First-principles data

formula & symmetry & experiment & method & remark & result \\
\hline
Mg2Zn2STe3 & R3m & - & r2SCAN+D4 & doubtful: it includes the strain energy of another functional's geometry & enthalpy of formation -0.83 eV/atom \\
ZrVCu2Si4 & P4mm & - & PBEsol & - & V/N 13.8 Å3/atom \\
Ti$_2$Cd & P6$_3$/mmc, #194 & - & MACE-MPA-0 (machine-learned potential) & - & arithmetic mean of the Voigt and Reuss shear moduli 51.14 GPa; E$_{Hill}$ 132.3 GPa; stiffness matrix element C11 193.8 GPa; stiffness matrix element C12 86.14 GPa; stiffness matrix element C13 49.30 GPa; stiffness matrix element C33 206.5 GPa \\
Cu$_2$CdSiS$_4$ & I-42m, #121 & Cu2CdSiS4 (Pmn21): volume = 19.24 Å³/atom (diffraction) & PBEsol & - & V/N 18.6 Å3/atom \\